Simulation summary

LaZnAl6 in P4/mmm
functional: DFT (r2SCAN)
elastic constant (C11): 109 GPa
elastic constant (C12): 41.2 GPa
elastic constant (C13): 54.8 GPa
elastic constant (C33): 149 GPa
elastic constant (C44): 52.8 GPa
elastic constant (C66): 37.4 GPa

HfCo4Au in F-43m
functional: DFT (r2SCAN)
states at the Fermi level: 1.03 per eV per atom

Y2Ag2GeSi in P-6m2
functional: DFT (r2SCAN)
colour CIELAB (L*): 78
colour CIELAB (a*): 2
colour CIELAB (b*): 14
colour CIELAB (C*): 14

Hf2V3Mo in R-3m
functional: DFT (r2SCAN)
field gradient Vzz (Hf): 8.81 ×10²¹ V/m²
field gradient's asymmetry (Hf): 0.05
quadrupole coupling size (Hf): 718 MHz
highest NQR line (Hf): 154 MHz
field gradient Vzz (V): 2.29 ×10²¹ V/m²
field gradient's asymmetry (V): 0.16

Y10RuCd3 in P6_3/mmc
functional: DFT (r2SCAN)
volume: 28.4 Å³ per atom

LuNiGe in Pnma
functional: DFT (r2SCAN)
mean Bader basin volume (Lu): 14.2 Å³
mean Bader basin volume (Ni): 15.7 Å³
mean Bader basin volume (Ge): 19.9 Å³

Ni2Al2Si in Pmmn
functional: DFT (r2SCAN)
absorption of a small sphere in water (400 to 700 nm): 17 μm²/μm³
absorption of a small sphere in water (700 to 1350 nm): 8.1 μm²/μm³

B-type Dy2O3
functional: DFT (r2SCAN)
bulk modulus: 161 GPa
expt.: Dy2O3 (Ia-3): bulk modulus 144 GPa (powder, sonic resonance)

Ca3Mg3Zn8 in Immm
functional: DFT (r2SCAN)
absorption of a small sphere in water (400 to 700 nm): 17 μm²/μm³
absorption of a small sphere in water (700 to 1350 nm): 3.0 μm²/μm³

Mn4InC2As in P-6m2
functional: DFT (r2SCAN)
electrons per atom (filled shells, C 2p): 3.4
band centre from the Fermi level (filled shells, C 2p): -5.01 eV
electrons per atom (filled shells, As 4s): 1.7
band centre from the Fermi level (filled shells, As 4s): -12.18 eV
electrons per atom (filled shells, As 4p): 3.7
band centre from the Fermi level (filled shells, As 4p): -4.63 eV

Sc2Ir2Zn in C2/c
functional: DFT (r2SCAN)
mean interband ε2 from 800 to 2500 nm: 32

VCr4Mn5 in P4/mmm
functional: DFT (r2SCAN)
bulk modulus: 89 GPa

MoNiRu in P2_1/m
functional: DFT (r2SCAN)
field gradient Vzz (Mo): 0.32 ×10²¹ V/m²
field gradient's asymmetry (Mo): 0.24
quadrupole coupling size (Mo): 0.171 MHz
highest NQR line (Mo): 0.051 MHz
field gradient Vzz (Ni): -1.63 ×10²¹ V/m²
field gradient's asymmetry (Ni): 0.10

HfZr3C2Se2 in P3m1
functional: DFT (r2SCAN)
formation energy: -1.37 eV per atom

CaCoAs2O7 in P21/c
functional: r2SCAN+U
calculated least direct gap: 3.14 eV

MgFe2RuC in P4/mmm
functional: DFT (r2SCAN)
shear modulus: 97.6 GPa
Young's modulus: 246 GPa
Poisson ratio: 0.26
density: 6.75 g/cm³
hydrostatic bulk modulus: 168 GPa
universal anisotropy index: 0.39

SrCuAgAs2 in P4/nmm
functional: DFT (r2SCAN)
reflectance (450 nm): 41 %
reflectance (550 nm): 35 %
reflectance (633 nm): 25 %
reflectance (650 nm): 32 %

Ca2Pt3InAl4 in P-4m2
functional: DFT (r2SCAN)
resistivity times mean free path along worst axis: 27.2 ×10⁻¹⁶ Ω m²

Sc8P3NSe3 in R-3m
functional: DFT (r2SCAN)
field gradient Vzz (P): -0.93 ×10²¹ V/m²
field gradient's asymmetry (P): 0.52
field gradient Vzz (N): 0.16 ×10²¹ V/m²
field gradient's asymmetry (N): 0.00
quadrupole coupling size (N): 0.078 MHz
highest NQR line (N): 0.059 MHz

CsTlIBr in R3m
functional: r2SCAN+rVV10
electron density of states mass: 0.40 m_e
effective density of conduction states at 300 K: 6.3e+18 per cm³
distance to the next conduction band: 1.34 eV
hole mass: 2.3 m_e
hole density of states mass: 3.2 m_e
effective density of valence states at 300 K: 1.5e+20 per cm³

Cs3La(N3)6 in P-1
functional: DFT (r2SCAN)
electron density of states mass: 16 m_e
effective density of conduction states at 300 K: 1.6e+21 per cm³
distance to the next conduction band: 0.00 eV
hole mass: 16 m_e
hole density of states mass: 10 m_e
effective density of valence states at 300 K: 8.3e+20 per cm³

Zr6IrPt in I4/mmm
functional: DFT (r2SCAN)
mean Bader basin volume (Zr): 18.9 Å³
mean Bader basin volume (Ir): 25.6 Å³
mean Bader basin volume (Pt): 24.8 Å³

BaCaNiF6 in P-31c
functional: r2SCAN+U
bulk modulus: 61 GPa

Cu2BeGeSe4 in I-42m
functional: DFT (r2SCAN)
elastic constant (C11): 99.8 GPa
elastic constant (C12): 55.9 GPa
elastic constant (C13): 56.8 GPa
elastic constant (C33): 106 GPa
elastic constant (C44): 46.7 GPa
elastic constant (C66): 46.7 GPa